DFT results

Pt2 Si2 Ti1 Zr1 (space group P-4m2) | DD-RSH-CAM | calculated band gap E_g: 1.4 eV
Ir6 Pt1 (space group C2/m) | DFT-PBEsol | incompressibility: 372 GPa
Mn2CuGe (space group P4/mmm), spins up-down-up-down | AM05 | magnetic moment per atom: 0.0 μ_B/atom
Cd1 Hg1 Mg1 Se3 (space group C2221) | DFT-PBEsol | lowest Γ-point phonon frequency excluding acoustic modes (imaginary reported as negative): 19.01 cm-1
As2 U1 (space group P4/nmm) | rVV10 | average volume per atom: 22 A^3/atom [experiment: volume = 21.15 Å³/atom (diffraction)]
fluorite-type PdH2 | DFT-r2SCAN | shear modulus (VRH average): 23.74 GPa | aggregate Young's modulus Y (VRH): 67.91 GPa | Poisson's ratio ν_H in the Hill approximation: 0.430 | aggregate compressional wave velocity V_P: 4.874 km s⁻¹ | polycrystalline transverse sound velocity: 1.704 km s⁻¹ | Debye temperature derived from elastic moduli: 296.7 K
CsLaSn2O6 (space group P4/mmm) | SevenNet-0 (machine-learned potential) | shear modulus (VRH average): 77.04 GPa | aggregate Young's modulus Y (VRH): 194.9 GPa | c11: 231.9 GPa | c12: 93.93 GPa | c13: 85.67 GPa | c33: 248.1 GPa
Nb2 O7 V2 (space group C2/m) | PET-OMat-S (machine-learned potential) | average volume per atom: 15 A^3/atom
C2 Cr1 Hf4 Te1 (space group P-6m2) | rMS-RPBEl | magnetic moment per atom: 0.4 μ_B/atom
Nb1 Pb2 Ta1 Y2 (space group P-4m2) | DFT-HSE06 | calculated band gap E_g: 0.0 eV
MgZnAg4Si2S8 (space group Amm2) | DFT-PBEsol (remark: doubtful) | direction-averaged hole mass m_h (harmonic mean): 1.046 m0
Al5 Cd1 (space group Pmma) | r2SCAN-L | density of states within about 0.4 eV of the Fermi energy: 0.382 states/eV per atom